Computed values

Within DD-r2SCANH with spin-orbit coupling, stibnite Sb2S3 is found to have an energy by which the lowest direct gap exceeds the band gap with the DD-r2SCANH functional of 0.09 eV.
Sn3SF4 [R3] was studied in HSE, where its computed band gap equals 2.80 eV.
When IrTe2 (C2/m) is measured, the band gap is 0 eV (a metal, no gap). triclinic IrTe2 [P-1] was studied in r2SCAN+rVV10, where its computed band gap equals 0.00 eV.
Within Boltzmann equation in PET-MAD, on a structure that the potential relaxed and DFT didn't, SrSc2S4 [P2/m] (temperature: 300) is found to have a fractional contribution of the wave-like channel to κph at T = 300 K from the BTE using a machine-learning potential (MLP) of 3 %, a fraction of the scattering of heat-carrying phonons arising from four-phonon (4ph) processes at 300 K in a Boltzmann transport calculation with a machine learning interatomic potential (MLIP) of 4 % and a phonon mean free path at 50% cumulative lattice thermal conductivity at 300 K (BTE, machine-learning potential) of 19.6 nm.
Within HSE, Ba2ZnMoO6 [P-3m1] is found to have a heat of formation of -2.22 eV/atom.
As measured, Nb2N (hexagonal, P63/mmc) has a band gap of 0 eV (a metal, no gap). Within r²SCAN, Nb2N [P63/mmc] is found to have a computed band gap of 0.00 eV.
Within r2SCAN+rVV10, AgSb2Se3Br [C2/m] is found to have a static relative permittivity of 73.7.
Within r²SCAN, KAl2Ge [P4/nmm] is found to have a heat of formation of -0.14 eV/atom.
Within r2SCAN+rVV10, NiTe [R-3m] is found to have a largest principal value of the plasma frequency tensor of 5.29 eV and an in-plane averaged ωp of 5.29 eV.
Ni3ZnGaSn [P-6m2] was studied in phonons alone in PBEsol, at 300 K, where its electron mean free path at 300 K equals 18.9 nm.
LiTi2N3 [P-3m1] was studied in r2SCAN+D4, where its heat of formation equals -1.67 eV/atom.
Si3H2S [C2/m] was studied in HSE06+D3, where its computed band gap equals 1.87 eV.
Within r2SCAN+rVV10, matlockite-type CaClF is found to have a magnetic moment of 0.00 μ_B/atom.
Within r2SCAN+rVV10, SbTe3 [R-3m] is found to have a heat of formation of -0.06 eV/atom.
Mg6SbAsN2 [P4/mmm] was studied in a calculation of effective masses (r2SCAN on HSE06's structure, without spin-orbit coupling), where its hole effective mass in the heaviest direction equals 0.82 m0, its VB1–VB2 splitting at the VBM equals 0.00 eV, its minimum splitting between the top two valence bands near the VBM equals 0.00 eV and its average effective mass of the heavier carrier (r2SCAN) equals 0.44 m0.
Within r2SCAN with independent particles and HSE06's gap, at 589 nm, K2PdC2 [Immm] (gap: HSE06, wavelength: 589, thickness: 500) is found to have a refractive index at a wavelength of 589 nm of 3.07 and a Δn at 589 nm of 2.350.
Within r2SCAN+D4, NH4ICl2 [P-421m] is found to have a heat of formation of -0.56 eV/atom.
Ac2Cu2Se [R-3m] was studied in r²SCAN, where its crystallographic density Dx equals 8.17 g/cm3, its energy relative to competing phases equals 8 meV atom⁻¹, its cohesive energy per atom equals 4.43 eV/atom and its total density of states (TDOS) at EF equals 0.58 per eV per atom.
Within HSE, Bi2CdS3Cl2 [C2/m] is found to have a computed minimum vertical gap between the valence and conduction bands of 2.20 eV.
Within HSE06 with spin-orbit coupling, ZnAl2SiP4 [Pmc2_1] is found to have a computed band gap of 2.30 eV.
elpasolite Cs2KLuF6 (gap: HSE06, wavelength: 589, thickness: 500) was studied in r2SCAN with independent particles and HSE06's gap, at 589 nm, where its n at 589 nm (for ħω < direct Eg) equals 1.47 and its birefringence at 589 nm (if below the direct band gap) equals 0.000.
Within HSE, CsCr2NS2 [Pmm2] is found to have a computed band gap of 0.73 eV.
KYCdTe3 [R3m] was studied in r2SCAN+rVV10, where its magnetic moment equals 0.00 μ_B/atom.
Within r2SCAN+U, Na3CrF6 [Fm-3m] is found to have a crystallographic density Dx of 2.98 g/cm3 and an energy relative to competing phases of 91 meV atom⁻¹.